| crystal | space group | case | method | remark | result | experiment |
|---|---|---|---|---|---|---|
| ordered WSi1.5Ge0.5 | Amm2 | uniaxially strained by +2.4% along [100], zero transverse strain | DFT-PBEsol | - | electronic density of states near the Fermi level (within about 0.2 eV) 0.116 states/eV per atom; energy relative to the unstrained structure 10.98 meV atom⁻¹; uniaxial stress (+ tensile, − compressive) 10.35 GPa | - |
| wurtzite indium phosphide | - | [0001], [1-100] shear strain component = +0.75% | r²SCAN+D3(BJ) | - | CBM effective mass 0.08 m₀ | InP (P63mc): electron mass 0.078 m_e (nanostructure, along c, magneto-photoluminescence up to 29 T) |
| bismuth scandate | R3m | - | SevenNet-l3i5+D3(BJ) (machine-learned potential) | - | formation energy from the elements -2.35 eV atom⁻¹ | - |
| Hf4Ni3Zn | P4/mmm | - | DFT (r2SCAN) | - | single-crystal elastic constant C33 197.0 GPa; single-crystal elastic constant C44 47.16 GPa; ν_VRH 0.357; longitudinal sound velocity vl (polycrystalline) 4.182 km s⁻¹; transverse sound velocity vt of the polycrystalline aggregate 1.974 km s⁻¹; Debye temperature from elastic constants 261.1 K | - |
| BaSnHf2O6 | Fm-3m | - | MS1 | - | CBM effective mass 0.36 m₀ | - |
| vacancy-ordered double perovskite Rb2SeBr6 | - | uniaxially strained by +1.2% along [111] | SevenNet-l3i5 (machine-learned potential) | - | energy relative to the unstrained structure 0.208 meV atom⁻¹; uniaxial stress (+ tensile, − compressive) 0.155 GPa | - |
| W3Co4Ag | P3m1 | - | DFT-PBEsol | - | formation energy from the elements 0.34 eV atom⁻¹ | - |
| Sc4IrCoAu2 | R-3m | - | DFT (r2SCAN) | - | electronic density of states near the Fermi level (within about 0.2 eV) 0.533 states/eV per atom; spin polarisation in the vicinity of the Fermi level -5.44 %; maximum site-projected spin moment 1.555 μB | - |
| MgZn5O6 | C222 | biaxially strained by +0.8% in the (010) plane | DFT-PBEsol | - | V/N 11.9 Å3/atom | - |
| Li3AgCl4 | R3m | - | r²SCAN-L | - | calculated smallest valence-to-conduction band gap at the same k-point 2.971 eV | - |
| LaBiS | P4/nmm | - | mBEEF | doubtful | electronic density of states near the Fermi level (within about 0.4 eV) 0.121 states/eV per atom | - |
| Y3TiO6 | R3 | - | r²SCAN+D3(BJ)-ATM | - | magnetic moment per atom 0.10 Bohr magnetons per atom | - |
| NbCdI4 | C2/m | - | vdW-DF-cx | - | V/N 32.9 Å3/atom | - |
| HfSn3O8 | C2/m | - | DFT-PBEsol | - | calculated smallest valence-to-conduction band gap at the same k-point 1.891 eV | - |
| mercury(II) oxide | R3m | - | DFT (r2SCAN) | doubtful: two programs disagree under PBEsol | c 25.21 angstrom | - |
| AgCu3In3 | I4mm | - | DFT-PBEsol | doubtful: the k-mesh, or the interpolation on it, may be too coarse | lattice parameter along the a axis 3.243 angstrom; c 22.57 angstrom | - |